Computed values

Within DFT-r2SCAN, Pt₁₃Cu₁₉ (Fm-3m) is found to have a bulk modulus B0 of 206 GPa.
NaFe₄Sb₁₂ (R3) was studied in DFT-r2SCAN, where its density equals 6.50 g/cc, its decomposition energy ΔEd (compound minus competing phases) equals 270 meV per atom, its E_coh equals 2.74 eV per atom and its DOS at EF equals 0.64 per eV per atom.
Within DFT-r2SCAN, FePdAl₂ (Pm-3m) is found to have a shear modulus of elasticity of 88 GPa and a Young's modulus of elasticity of 211 GPa.
Within r2SCAN+rVV10, Re₃Se₄F (P-1) is found to have a density of 9.20 g/cc, a decomposition energy ΔEd (compound minus competing phases) of -76 meV per atom and an E_coh of 5.24 eV per atom.
Ni₂O(OH)₂ (R-3m) was studied in HSE06+D3, where its calculated direct gap Eg^dir equals 4.89 eV, its density equals 5.07 g/cc and its decomposition energy ΔEd (compound minus competing phases) equals 27 meV per atom.
The (103) surface of Tl₉BiTe₆ (I4/m) was studied in r2SCAN+rVV10, where its surface energy per unit area equals 0.36 J/m2.
Li₃Fe(O₂)₃ (P6₃22) was studied in DFT-HSE06, where its total magnetic moment per atom equals 0.00 μB/atom.
Within DFT-HSE06, Zn₃Si₇P₆ (I-43m) is found to have a K_HSE06 of 92 GPa, a shear modulus (HSE06) of 59 GPa and a modulus of elasticity (HSE06) of 146 GPa.
The (111) surface of yttrium zirconate (Cm) was studied in DFT-r2SCAN, where its surface energy per unit area equals 1.05 J/m2.
The (110) surface of FeNiAs (P4/nmm) was studied in DFT-r2SCAN, where its surface energy per unit area equals 0.69 J/m2.
Within the learned potential PET-MAD, at its own relaxed structure and not DFT's, BaGe₂P₂ (P4₂mc) is found to have an equilibrium volume predicted by a machine-learned interatomic potential of 25.07 A^3/atom, a MLIP formation energy (MLIP-relaxed structures) of -0.639 eV per atom and a ΔE_MLIP vs. competing phases (all phases MLIP-relaxed) of -14 meV per atom. In experiments on it, the volume is 24.66 Å³/atom (diffraction).
Within r2SCAN+rVV10, Mg₂WSe₄ (C2/m) is found to have a density of 5.93 g/cc, a decomposition energy ΔEd (compound minus competing phases) of 294 meV per atom and an E_coh of 4.07 eV per atom.
PrB₂O₄Cl (P-1) was studied in r2SCAN+rVV10, where its atomic volume equals 13.1 A^3/atom. Measurements on it find a volume of 13.12 Å³/atom (diffraction).
Within DFT-r2SCAN, VCrAl (P-3m1) is found to have a maximum on-site magnetic moment of 2.78 μB, a saturation magnetization of 0.25 T and a magnitude of the spin polarisation P at the Fermi energy of 62 %.
Li2Hf2IrPtAlSn (R3m) was studied in r2SCAN with spin-orbit coupling, where its r2SCAN+SOC band gap equals 1.66 eV.
GeSb₄Te₆S (P-3m1) was studied in G0W0@HSE06 with spin-orbit coupling, where its E_inv (G0W0, negative for inverted bands) equals 0.07 eV, its class margin from G₀W₀ quasiparticle energies equals 0.07 eV and its lasting inversion energy from one-shot GW equals 0.07 eV.
Ti₃Ni₄As₄ (Pm) was studied in r2SCAN+rVV10, where its atomic volume equals 14.3 A^3/atom.
Within r2SCAN+U, Ca₂VO₃ (P-3m1) is found to have a total magnetic moment per atom of 0.00 μB/atom.
Ge3N4 (Imma) was studied in DFT-r2SCAN, where its bulk modulus B0 equals 241 GPa. As measured, Ge3N4 (γ, Fd-3m) has a bulk modulus of 296 GPa.
BaCuZnF₇ (P2₁/c) was studied in DFT-r2SCAN, where its density equals 5.12 g/cc and its E_coh equals 4.12 eV per atom.
Within PET-OMat, harmonic, on a structure that the potential relaxed and DFT didn't, ZnMn₂SiS₅ (Cmm2) is found to have a lowest Γ-point optical phonon frequency from a machine-learned potential (negative if imaginary) of 19 cm-1, a highest Γ-point phonon frequency without LO-TO splitting (machine-learning potential) of 502 cm-1, a lowest cell-doubling zone-boundary phonon frequency (MLIP, imaginary modes shown as negative) of 10 cm-1, a most negative phonon frequency (MLIP, 0 if no imaginary modes) of 0 cm-1, a maximum phonon frequency (machine-learning potential) of 516 cm-1 and an average phonon frequency from a machine-learning interatomic potential of 229 cm-1.
Within the learned potential PET-MAD, at its own relaxed structure and not DFT's, Sr2ZrSe4 (Cmmm) is found to have an equilibrium volume predicted by a machine-learned interatomic potential of 32.22 A^3/atom, a MLIP formation energy (MLIP-relaxed structures) of -2.002 eV per atom and a ΔE_MLIP vs. competing phases (all phases MLIP-relaxed) of 43 meV per atom.
The (11-20) surface of potassium hexafluorophosphate (R-3) was studied in DFT-r2SCAN, where its ionization potential (IP) equals 9.66 eV.
RbCoO₂ (C2/c) was studied in r2SCAN+U, where its maximum on-site magnetic moment equals 2.73 μB, its saturation magnetization equals 0.14 T and its energy of the lowest non-ferromagnetic order relative to the ferromagnetic state equals -246 meV per magnetic atom.
Within DFT-r2SCAN, Mn3Zn (Cmcm) is found to have a formation energy per atom of -0.06 eV per atom.
Within DFT-r2SCAN, Nd₂EuVSe₆ (P-3m1) is found to have an atomic volume of 26.4 A^3/atom.
A neutral Pd vacancy in MgPdTe (F-43m) was studied in r2SCAN+rVV10 with the RPA's correction, where its V_Pd formation energy (RPA-corrected) equals 0.44 eV.
Au₃Al (Cmcm) was studied in the learned potential PET-MAD, at its own relaxed structure and not DFT's, where its equilibrium volume predicted by a machine-learned interatomic potential equals 17.23 A^3/atom, its MLIP formation energy (MLIP-relaxed structures) equals -0.223 eV per atom and its ΔE_MLIP vs. competing phases (all phases MLIP-relaxed) equals 18 meV per atom.
Cr2RuS5 (P-1) was studied in r2SCAN+rVV10, where its formation energy per atom equals -0.76 eV per atom.
Within DFT-r2SCAN, Y3B (I4/mmm) is found to have a formation energy per atom of -0.01 eV per atom.
Within DFT-r2SCAN, CuW2O6 (P21/c) is found to have an atomic volume of 13.1 A^3/atom.
Tc4Os3Al (Pmm2) was studied in DFT-r2SCAN, where its calculated VBM–CBM gap equals 0.00 eV.